Simulation summary

With rVV10, we obtain for a sheet of KOsOCl4 [C2/m] (2 layers) (remark: doubtful) a magnetization M of 0.07 μB per atom.
With r2SCAN+rVV10, we obtain for ZrFeH [Pmma] a magnetization M of 0.35 μB per atom.
With HSE06, we obtain for Ca4Mg3CoS8 [Fmm2, no. 42] a magnetization M of 0.19 μB per atom.
With PBEsol, we obtain for the (10-10) facet of IrNi [R-3m, no. 166] (t_film = 3.8 Å) a magnetization M of 0.47 μB per atom.
Calculations on ScTiCo2 [P4/mmm, no. 123] with r2SCAN (remark: doubtful) yield a magnetization M of 0.28 μB per atom.
With LDA, we obtain for a sheet of CuGeO3 [C2/m] (1 layer) (remark: not the ground state) a magnetization M of 0.20 μB per atom.
With PBEsol+SOC, we obtain for the (101) facet of CoIn2 [I4/mcm, no. 140] (t_film = 6.3 Å) (remark: doubtful: the cells may differ in a second way, such as a distortion that only some of them made, so their differences needn't come from the stated change) a magnetization M of 0.04 μB per atom.
Calculations on monoclinic sodium nickel dioxide with r2SCAN yield a magnetization M of 0.25 μB per atom.
With PBEsol, we obtain for a (110) surface slab of Zr2TaFe (thickness: approx. 9 Å) (remark: doubtful) a magnetization M of 0.00 μB per atom.
With PBEsol, we obtain for the (100) facet of Ru3Co3Ni2Al4 [P2/m, no. 10] (t_film = 12.1 Å) a magnetization M of 0.24 μB per atom.
With PBEsol, we obtain for U2RuC2 [I4/mmm, no. 139] a magnetization M of 0.08 μB per atom.
Calculations on MnHfF6 [R-3, no. 148] with r2SCAN yield a magnetization M of 0.62 μB per atom.
Calculations on Sc2CrF8 [C2/m, no. 12] with N12 yield a magnetization M of 0.36 μB per atom.
With PBEsol, we obtain for the (110) facet of Fe2Co3Pt5 [P4/mmm, no. 123] (t_film = 5.7 Å) a magnetization M of 1.44 μB per atom.
With HSE06, we obtain for a (001) surface slab of Fe5Co6Al (~12 Å thick ({110} of the parent cubic lattice), outermost Co replaced by Ir) a magnetization M of 1.96 μB per atom.
With PBEsol, we obtain for Rb2ReI6 [Fm-3m] (remark: not the ground state) a magnetization M of 0.33 μB per atom.
With PBEsol, we obtain for the (100) facet of TlCuBiCl6 [C2, no. 5] (t_film = 10.4 Å) a magnetization M of 0.11 μB per atom.
With HSE06, we obtain for Mn4CoTe6 [R-3, no. 148] a magnetization M of 1.73 μB per atom.
With HSE06, we obtain for the (010) facet of FeCo2B [Pnma, no. 62] (t_film = 9.8 Å) a magnetization M of 1.54 μB per atom.
With PBEsol, we obtain for TiCo3 [R-3m, no. 166] a magnetization M of 0.68 μB per atom.
Calculations on CaMnFeSi2 [I-4m2, no. 119] with PBEsol yield a magnetization M of 0.58 μB per atom.
With WC, we obtain for Fe4PdNi7 [P-1, no. 2] a magnetization M of 1.34 μB per atom.
Calculations on the (10-10) surface of Fe2Co2PtNi [P-3m1] (14.0 Å film) with WC yield a magnetization M of 1.65 μB per atom.
With r2SCAN+D3(BJ), we obtain for the (10-10) facet of Ti2CuAl3 [P63/mmc, no. 194] (t_film = 13.3 Å) a magnetization M of 0.30 μB per atom.
Experimentally, Fe2CoSi (F-43m) has a saturation moment per atom of 1.248 μB (inverse Heusler Xa (Hg2CuTi type)). With HSE06, we obtain for XA-type Fe2CoSi a magnetization M of 1.53 μB per atom.
With HSE06, we obtain for the (11-20) surface of CsCrTe2 [R-3m] (6.2 Å film) a magnetization M of 0.75 μB per atom.
Calculations on an atomically thin sheet of RuInI6 [C2, no. 5] (2 ML) with LDA yield a magnetization M of 0.12 μB per atom.
Calculations on the (110) facet of MgCoAs [Pnma, no. 62] (t_film = 10.1 Å) with PBEsol yield a magnetization M of 0.07 μB per atom.
Calculations on the (110) facet of TiAu2Cu [P4/mmm, no. 123] (t_film = 8.4 Å) with BEEF-vdW yield a magnetization M of 0.25 μB per atom.
Calculations on an atomically thin sheet of FeWO4Cl [P4/nmm, no. 129] (2 ML) with HISS (remark: not the ground state) yield a magnetization M of 0.71 μB per atom.
Calculations on the (010) facet of Hf2TiCrC4 [C2/m, no. 12] (t_film = 6.3 Å) with PBEsol yield a magnetization M of 0.00 μB per atom.
Calculations on the (110) surface of Gd2Ge2O7 [C2/m] (5.5 Å film) with HSE06 yield a magnetization M of 1.27 μB per atom.